DFT results

Crystal & Symmetry & System & measured & Theory & Remark & Result \\
\hline
Cu2S3Si & Cmc2_1 & Pd incorporated on the Cu sublattice (PdCu), substitution level 1/12 & - & WC & - & net spin moment of the cell 0.979 μB; largest spin moment on one atom 0.347 μB \\
Zr2Co2Al & Immm & neutral B interstitial, 30-atom cell, from the pure elements & - & r2SCAN+rVV10+SOC & doubtful: it includes the strain energy of another functional's geometry & formation energy -0.2 eV \\
B-O5Ta2 & - & Mo incorporated on the Ta sublattice (MoTa), x_Mo = 12.5% & - & PBEsol+DMFT & - & largest lasting moment of a d shell in the paramagnet 0.864 μB; largest instantaneous moment of a d shell 1.641 μB \\
intermetallic CoAl5 & I4/mcm & - & - & DFT-PBEsol & - & lattice constant a 6.198 Å; lattice constant c 9.524 Å \\
α-MoNiO4 & - & W incorporated on the Mo sublattice (WMo) (site 1 of 2), x_W = 25% & - & PBEsol+DMFT & - & largest lasting moment of a d shell in the paramagnet 1.848 μB; largest instantaneous moment of a d shell 1.897 μB \\
MgCd2Te3 (magnesium cadmium telluride) & Cmc2_1 & (110) surface plane, t_film = 9.0 Å & - & DFT-HSE06 & - & calculated smallest direct gap 2.747 eV \\
intermetallic Nb2Mn3Al & P6_3/mmc & Ta incorporated on the Nb sublattice (TaNb), substitution level 1/12 & - & DFT-r2SCAN & - & density of states within about 0.4 eV of the Fermi level 0.956 states/eV per atom; spin polarisation near the Fermi level -5.46 %; net spin moment of the cell 27.89 μB; largest spin moment on one atom 2.482 μB \\
ZrW2MoN2 & P4mm & B substituting for N (next to 1 Mo and 5 W), 25% B & - & r2SCAN+SOC & - & density of states within about 0.4 eV of the Fermi level 0.588 states/eV per atom \\
Ag2BaGeS4 & I222 & (010) surface plane, t_film = 10.3 Å & - & PBEsol+D3(BJ) & - & electron affinity 4.1 eV \\
intermetallic HfPd5Al & P4/mmm & Pt incorporated on the Pd sublattice (PtPd) (12-fold site), substitution level 1/20 & - & DFT-HSE06 & - & density of states within about 0.4 eV of the Fermi level 0.150 states/eV per atom \\
KZnP (potassium zinc phosphide) & - & slab cut parallel to the (11-20) plane, around 10 Å in thickness, indices relative to the ordered structure's axes, outermost K exchanged for Na & - & DFT-HSE06 & - & electron affinity 2.3 eV \\
orthorhombic CaTiO3 & Pnma & - & band gap 3.4 eV (single crystal) & DFT-HSE06 & - & calculated band gap 3.9 eV \\
intermetallic Ti3RhCo2Ir6 & P2/m & - & - & DFT-HSE06 & - & volume 13 Å³/atom \\
Zr2TiPtS8 & P2/m & - & - & rev-vdW-DF2 & - & volume 21 Å³/atom \\
wurtzite GaN & P63mc & Ti substituting for Ga, 1 in 24 & - & PET-OMat-S (machine-learned potential) & - & substitution energy -1.6 eV \\
C15 Laves phase TaV2 & - & - & - & AM05 & - & density of states within about 0.4 eV of the Fermi level 1.387 states/eV per atom \\